formula, space group, system, functional, remark, result, observed
AuAg2Pt3Ca3Sr3, C2, -1.2% isotropic strain within the (100) plane, GGA-PBEsol, -, "DOS near E_F (about ±0.4 eV) 0.409 states/eV per atom; energy relative to the unstrained structure 2.472 meV/atom; average in-plane normal stress (+ tensile, − compressive) -1.319 GPa", -
scandium orthotantalate, I-4m2, "-2.25% uniaxial deformation along [001], cell otherwise fixed", GGA-PBEsol, -, frequency of the lowest Γ-point optical mode (negative values denote imaginary frequencies) 112.8 cm-1, -
alpha-platinum(IV) oxide, P6_3mc, -1% isotropic strain within the (0001) plane, evGW@r2SCAN, -, calculated smallest valence-to-conduction band gap at the same k-point 3.797 eV, -
gallium(III) arsenide, -, uniaxial [001] strain of +4.5%, SCAN, -, volume 23.2 Å3/atom, unstrained GaAs (F-43m): volume 22.59 Å³/atom (diffraction)
CTiV, P-3m1, 2 + 2 superlattice, PET-MAD-S 1.6 (machine-learned potential), -, C44 20.68 GPa; Poisson's ratio from the Hill-averaged bulk and shear moduli 0.335; polycrystalline P-wave velocity 6.809 km/s; v_t (polycrystal) 3.395 km/s; Debye temperature Θ_D from the average sound velocity 497.0 K, -
PbNb2, I4/mmm, -, r2SCAN+SOC, -, DOS near E_F (about ±0.2 eV) 0.404 states/eV per atom; Fermi-surface average of v_F 4.511 10⁵ m/s, -
RhLaGe, P-6m2, -, r²SCAN, -, formation enthalpy -0.92 eV/atom, -
Ga5PdSc, P4/mmm, -, HSE06, -, frequency of the lowest Γ-point optical mode (negative values denote imaginary frequencies) 91.57 cm-1, -
Li2CsF3, I4/mmm, -, AM05, -, volume 13.6 Å3/atom, -
ZrHfS4, P2/m, -2.4% isotropic strain within the (001) plane, HSE06+D3(BJ), -, calculated bandgap 1.42 eV, -
Pt2NbMg, Cmmm, -, r²SCAN, -, volume 15.8 Å3/atom, -
rhombohedral BiAlO3, R3c, "+2.4% biaxial strain in the (11-20) plane, other dimensions held", r²SCAN, -, mean NN distance 1.950 angstrom; smallest first-neighbour distance of aluminum 1.874 angstrom; distance from Al to its farthest first-shell neighbor 2.054 angstrom, -
ZnLiCsS2, I-4m2, -, HSE06, -, calculated bandgap 3.77 eV, -
In3ZnCa2, Cm, -, AM05, doubtful: it includes the strain energy of another functional's geometry, formation enthalpy -0.41 eV/atom, -
SnPbSSe, R3m, +1.6% isotropic strain within the (0001) plane, r²SCAN, -, volume 27.4 Å3/atom, -
AlMo2Ru, Ama2, -, HSE06, doubtful: it includes the strain energy of another functional's geometry, formation enthalpy -0.23 eV/atom, -
bct indium metal, -, uniaxial [001] strain of -1%, LDA, -, product of resistivity and electron mean free path in the ab plane 7.438 10⁻¹⁶ Ω m²; product of resistivity and electron mean free path along the c direction 7.124 10⁻¹⁶ Ω m², -
SnSTe, I212121, -, DD-RSH-CAM+SOC, -, calculated bandgap 2.26 eV, -
dehydroxylated pyrophyllite (Al2Si4O11), -, -, rVV10, -, formation enthalpy -2.95 eV/atom, -
SrGa2Bi, P4/mmm, on the lattice of SrSn2Bi, vdW-DF3-opt1, -, frequency of the lowest Γ-point optical mode (negative values denote imaginary frequencies) -59.36 cm-1, -
SrCu3O4, Cmmm, -, WC, doubtful, volume 13.3 Å3/atom, -
Al2NbZr3C2, P3m1, -, r²SCAN, -, lattice constant a 3.258 angstrom; c 14.43 angstrom; ρ 5.566 g cm⁻³; mean NN distance 2.439 angstrom, -
Lu2S2O6ClF, Pm, -, r²SCAN, -, average high-frequency dielectric constant 2.727; directionally averaged long-wavelength refractive index 1.651, -
BaAgO4, P-1, -, r²SCAN, doubtful, hole conductivity effective mass (directional harmonic mean) 3.073 m0, -